Simulation summary

According to r²SCAN, half-Heusler LiMgP has a theoretical energy band gap of 1.90 eV. Experimentally, it has an optical gap of 2.43 eV (taken as a direct gap, at an unstated temperature).
At the HSE06 level, Li4N6Si2Sr3 (space group C2/m, monoclinic) shows a theoretical energy band gap of 3.21 eV.
According to HSE06, CaHISe (space group P6_3mc, hexagonal) has a theoretical energy band gap of 4.53 eV.
At the HSE06 level, Al2Ga4O9 (space group P-3c1, trigonal) shows a theoretical energy band gap of 5.63 eV.
At the GW (G0W0 from r²SCAN) level, Na2PdSe2 (space group Cmc2_1, orthorhombic) (start: r²SCAN) shows a theoretical energy band gap of 1.76 eV.
According to HSE06, Bi3O6Sm (space group R-3, rhombohedral) (remark: 4f levels left out) has a theoretical energy band gap of 3.43 eV.
According to PBEsol, fluorite-type CoSi2 (space group Fm-3m) has a theoretical energy band gap of 0.00 eV.
According to r²SCAN+rVV10, AgCd2GaSe4 (space group Cm) has a theoretical energy band gap of 0.12 eV. Experiment gives AgCd2GaSe4 (phase not stated) a band gap of 1.74 eV (77 K, approximate value).